L10 FeNi (space group P4/mmm); PBEsol+SOC; DOS near EF (about ±0.2 eV): 0.638 states/eV per atom; largest local magnetic moment (spin contribution): 2.534 μ_B; largest magnitude of the atomic orbital moment μL: 0.052 μ_B [experiment: FeNi (alloy, Fm-3m): ordered moment 2.6 μB (for Fe, neutron diffuse scattering)]
trigonal MgCdZn4Se6 (space group P3m1); DFT-PBEsol; stiffness matrix element C13: 37.64 GPa; stiffness matrix element C33: 109.8 GPa; stiffness matrix element C44: 17.39 GPa; VRH Poisson's ratio: 0.335; vL (polycrystal): 4.166 km/s; vt (polycrystal): 2.074 km/s
Rh4NiCu5 (space group P3m1), -0.5% biaxial strain in the (0001) plane; DFT-HSE06; DOS near EF (about ±0.2 eV): 0.418 states/eV per atom; DOS spin polarization near EF: -10.09 %; largest local magnetic moment (spin contribution): 1.176 μ_B
rhombohedral CaRuPb2O6 (space group R3), ordering with R3 symmetry, 71% of pairs unlike; HISS; largest local magnetic moment (spin contribution): 1.864 μ_B